First-principles data

| compound | symmetry | case | measured | theory | volume per atom [A^3/atom] |
|---|---|---|---|---|---|
| ZnHgSe2 | R3m | - | - | DFT-PBEsol | 25 |
| ZrScGe4 | F-43m | - | - | DFT (LDA) | 18 |
| TlLaSTe | R3m | - | - | DFT-PBEsol | 32 |
| ZnMoNb6 | I4/mmm | - | - | r2SCAN+SOC | 17 |
| In3Ag2Ir | P2/m | - | - | HSE12s | 19 |
| Co4Sc2BCSi2 | Amm2 | - | - | hybrid DFT (HSE06) | 11 |
| NbHf2Zr3N6 | P3m1 | - | - | DFT-PBEsol | 11 |
| In3VSe4 | I-43m | - | - | r2SCAN+SOC | 28 |
| LaY2NC2 | P-3m1 | -2% biaxial strain in the (0001) plane | - | hybrid DFT (HSE06) | 17 |
| SbGaO3 | Pcca | - | - | DFT (r2SCAN) | 13 |
| SnZn3 | R-3m | - | - | DFT (r2SCAN) | 18 |
| In3Ga2AlN6 | P3m1 | - | - | DFT (LDA) | 13 |
| ZnCaN | P4_2/mmc | - | - | DFT-PBEsol | 16 |
| Cu3Zr | P6_3/mmc | - | - | PET-MAD-S 1.6 (machine-learned potential) | 14 |
| MgCdAg2 | Fm-3m | - | volume = 18.29 Å³/atom (diffraction) | WC | 18 |
| KLi2F3 | Immm | - | - | BLYP | 12 |